Simulation summary

Compound, Symmetry, Method, Remark, Result, lab value
Ga3InPAs3/GaAs heterostructure with a cation-first interface and +0% strain in GaAs, -, VASP (LAK), positive if it keeps its carrier in the second material, conduction band discontinuity -0.129 eV, -
RbLuSe2, P63mc, hybrid DFT (HSE06), -, computed bandgap energy 2.9 eV, -
LiBaPO4, P63, DFT (r2SCAN), -, ρ 4.03 g/cm^3; energy relative to competing phases 8 meV atom⁻¹; cohesive energy 5.55 eV/atom, -
monoclinic RhBi2, -, DFT (r2SCAN), -, V/N 25 Å³/atom, volume = 24.14 Å³/atom (diffraction)
CdInIO6, P321, HSE06+D3, -, computed Eg^dir 2.98 eV; ρ 6.58 g/cm^3; energy relative to competing phases -65 meV atom⁻¹, -
LaMg2, P63/mmc, DFT (r2SCAN), -, formation energy per atom -0.1 eV/atom, -
"10 µm of 2H-Al3GaN4, doped to 2e15 cm⁻³", -, Band-to-band tunnelling model with HSE06 gap and PBE momentum matrix elements, -, log₁₀ tunnelling current density at breakdown -15.3 A/cm², -
Na8(O2)(PO4)2, P-1, DFT (r2SCAN), -, ρ 2.55 g/cm^3; energy relative to competing phases 27 meV atom⁻¹; cohesive energy 4.30 eV/atom, -